Computed values

With DFT (r2SCAN), we obtain for TiZrAsTe in #156 a formation energy of -0.98 eV/atom. With r²SCAN+rVV10, we obtain for Bi3HgMg3Cs in #25 a formation energy of -0.38 eV/atom. With r²SCAN+rVV10, we obtain for NH4FeCl4 in #88 a volume of 17.4 Å³/atom. With DFT (r2SCAN), we obtain for MoEu2O6 in #121 (remark: the magnetic order is undecided) a magnetic moment of 1.33 μB/atom. Calculations on InYF6 in #148 with DFT (r2SCAN) yield a volume of 18.2 Å³/atom. With DFT (r2SCAN), we obtain for GdCaB8 in #65 a volume of 10.3 Å³/atom. With a learned potential, on a structure that the potential relaxed and DFT didn't, we obtain for Li9Ge2 in #38 a volume by a learned potential, on a structure that it relaxed and DFT didn't of 16.49 Å³ per atom, a formation energy by a learned potential, on a structure that it relaxed and DFT didn't of -0.274 eV per atom and an energy above rivals by a learned potential, on a structure that it relaxed and DFT didn't of 32 meV per atom. With DFT (r2SCAN), we obtain for ScCo4As2 in P42/mnm a magnetic moment of 0.85 μB/atom. Calculations on CaCo2As2 in I4/mmm with DFT (r2SCAN) yield a largest atomic moment of 0.86 μB, a magnetisation of 0.24 T, a size of the spin polarisation at Fermi level of 16 % and a lead of parallel spins over the best other order of 10 meV per magnetic atom. Experimentally, CaCo2As2 (I4/mmm) has an ordered moment of 0.37 μB (for Co, 10 K, saturation magnetisation). Calculations on TcOCl2 in #71 with r²SCAN+rVV10 yield a volume of 18.5 Å³/atom. Calculations on Li3P7 in P212121 with a learned potential, on a structure that the potential relaxed and DFT didn't yield a volume by a learned potential, on a structure that it relaxed and DFT didn't of 19.56 Å³ per atom, a formation energy by a learned potential, on a structure that it relaxed and DFT didn't of -0.377 eV per atom and an energy above rivals by a learned potential, on a structure that it relaxed and DFT didn't of 43 meV per atom. Calculations on Ta2Sn2O3F8 in #2 with r²SCAN+rVV10 yield a formation energy of -2.98 eV/atom. With hybrid DFT (HSE06), we obtain for Cu2SrSiSe4 in #40 a formation energy of -0.80 eV/atom. With r²SCAN+U, we obtain for Al2MnMgO6 in #146 a computed least direct gap of 2.89 eV. With r²SCAN+U, we obtain for VCoO3 in #2 a density of 5.20 g/cm³. Calculations on RbCu2I3 in Cmcm with HSEsol yield a computed least direct gap of 3.46 eV, a density of 4.91 g/cm³ and an energy above competing phases of 5 meV/atom. Calculations on MgZn2P2 in P-3m1 with r²SCAN+rVV10 yield a magnetic moment of 0.00 μB/atom. Calculations on Cr2OCl2 in C2/m with r²SCAN+rVV10 yield a largest atomic moment of 3.00 μB, a magnetisation of 0.00 T and a lead of parallel spins over the best other order of -175 meV per magnetic atom. Calculations on Rh2NaH7 in #65 with the learned potential PET-MAD, at its own relaxed structure and not DFT's yield a volume, as a learned potential alone relaxes it of 7.89 Å³ per atom, a formation energy, as a learned potential alone relaxes it of -0.079 eV per atom and an energy above rivals, as a learned potential alone relaxes it of 80 meV per atom. With DFT (PBE), we obtain for Al4Pt4Sm3 in #71 a bulk modulus of 114 GPa. With DFT (PBE), we obtain for IrZrAs in #62 (no spin) a density of 11.77 g/cm³, a cohesive energy of 6.39 eV/atom and a states at Fermi level of 0.16 per eV per atom. With DFT (r2SCAN), we obtain for GaMg3N3 in #160 a formation energy of -0.80 eV/atom. With G0W0 with the Wannier-Mott model (from r²SCAN), we obtain for Th2YSiN5 in #68 (remark: with the binding by the Wannier-Mott model) a computed optical gap by G0W0 and the Bethe-Salpeter equation of 2.51 eV. With DFT (PBE), we obtain for PbSc3 in #221 a density of 5.96 g/cm³, an energy above competing phases of 33 meV/atom, a cohesive energy of 4.11 eV/atom and a states at Fermi level of 0.89 per eV per atom.